Calculated properties

Compound & Symmetry & Case & Functional & Remark & Result & experiment \\
\hline
Ga3In2P2As3 & Cm & - & DFT (PBEsol) & - & formation energy -0.3 eV per atom & - \\
Pd2SiGe & Pmc2_1 & - & DFT (r2SCAN) & - & formation energy -0.5 eV per atom & - \\
CdTeMoO6 & P-42_1m & two-dimensional structure, thickness of 2 layers & SCAN & - & hole mass (harmonic mean over directions) 3.906 m_e & - \\
BiAgS & Pnma & (010) surface, 8.8 Å thin film & DFT (PBE) & - & surface energy 0.3 J/m² & - \\
MoGeSi & I4mm & (100) surface, 6.6 Å thin film & PET-MAD-S 1.6 (machine-learned potential) & - & surface energy 2.4 J/m² & - \\
MgZn3S4 & Pmm2 & P substituting for S (next to 2 Mg and 2 Zn), under +3% of biaxial strain in the (001) plane, 12.5% P & DFT (PBE) & - & lattice constant a 4.009 Å; lattice constant b 8.027 Å; lattice constant c 5.328 Å; mean distance from the doped site to its 4 nearest neighbours 2.434 Å; change in volume per atom 0.535 % & - \\
PtRb2C2 & P-3m1 & - & DFT (PBE) & - & volume 27 Å³ per atom & volume = 26.08 Å³/atom (diffraction) \\
Ta2O5 & Cmmm & Nb substitutional on Ta, on 1 of 8 sublattice sites & DFT (PBEsol) & doubtful: it includes the strain energy of another functional's geometry & substitution energy 0.8 eV & - \\
AlGa2P2Sb & - & (11-20) slab, approximately 8 Å thick, indexed in the ordered unit cell, with As on the outermost Sb sites & RPBE & - & electron affinity 4.1 eV & - \\
CaAlGa3O7 & P1 & - & DFT (PBE) & - & density 3.921 g/cm³; mean distance to the nearest neighbour 1.855 Å; lattice constant a 5.634 Å; lattice constant b 8.014 Å; lattice constant c 8.042 Å; mean distance from Ga to its 4 nearest neighbours 1.869 Å & - \\
SnSSe & P2/m & two-dimensional structure, thickness of 2 layers & DFT-LDA & - & ionization potential 6.3 eV & - \\
CrMo3N4 & P-3m1 & (10-10) surface, 4.9 Å thin film & DFT (r2SCAN) & doubtful & surface energy 1.8 J/m² & - \\
Al5W & P6_322 & - & DFT (PBE) & - & lattice constant a 4.910 Å; lattice constant c 8.888 Å & - \\
In2BiSbTe6 & Cm & two-dimensional structure, thickness of 2 layers & PBE+D3(BJ) & - & cleavage energy 0.4 J/m² & - \\
HfSiC2 & R3m & neutral C interstitial, biaxially strained by +2.25% in the (0001) plane (ordered-cell indices), supercell of 28 atoms, chemical potentials of the pure elements & DFT-LDA & doubtful: it includes the strain energy of another functional's geometry & formation energy 1.5 eV & - \\
Al2LuY3O9 & P31m & - & DFT (PBEsol) & doubtful: the cell and its end members may not have kept one structure & energy of mixing from YLuO3 and YAlO3 in the P3m1 structure -66.10 meV/atom & - \\